First-principles data

At the HSE06 level, the (010) surface of K2Ti2O5 in C2/m (3.8 Å film) shows a calculated minimum direct energy gap of 4.865 eV.

According to HISS, the (11-20) Ac2S2Te surface in P-3m1 (7.3 Å thick film) has a calculated minimum direct energy gap of 2.570 eV.

At the HSE06 level, the (001) surface of NaScGe2O6 in C2/c (5.3 Å film) shows a calculated minimum direct energy gap of 3.931 eV.

According to r²SCAN, ordered Sn0.5Ge0.5Sb2Te4 in C2/m has a calculated minimum direct energy gap of 0.403 eV.

At the N12-SX level, RuAs3 in P-1 shows a calculated minimum direct energy gap of 1.657 eV.

According to r²SCAN, the (11-20) surface of Na5HCl4 in R-3m (7.8 Å film) has a calculated minimum direct energy gap of 3.868 eV.

According to LDA, the (100) surface of InGa2P3 in C2/m (6.0 Å film) has a calculated minimum direct energy gap of 0.606 eV.

According to r²SCAN, the (100) IrBiSe surface in P2_1/c (12.7 Å thick film) (remark: doubtful: the gap is so narrow that the bands may be crossed or inverted) has a calculated minimum direct energy gap of 0.256 eV.

According to HISS, the (100) surface of Pb5SSe3Te in I4mm (8.7 Å film) has a calculated minimum direct energy gap of 1.703 eV.

At the HISS level, Cu2CdSiS3Se in Cm shows a calculated minimum direct energy gap of 2.633 eV and a mh* (harmonic average over directions) of 0.521 m₀.

According to optPBE-vdW, the (010) Rb2ZrCl4Br2 surface in C2/m (14.5 Å thick film) has a calculated minimum direct energy gap of 3.270 eV. As measured, bulk Rb2ZrCl4Br2 (alloy, Fm-3m) has an optical gap of 3.78 eV (optical band gap).

According to HISS, the (11-20) ordered Mg0.2Cd0.8Te surface in R3m (6.9 Å thick film) has a calculated minimum direct energy gap of 2.718 eV.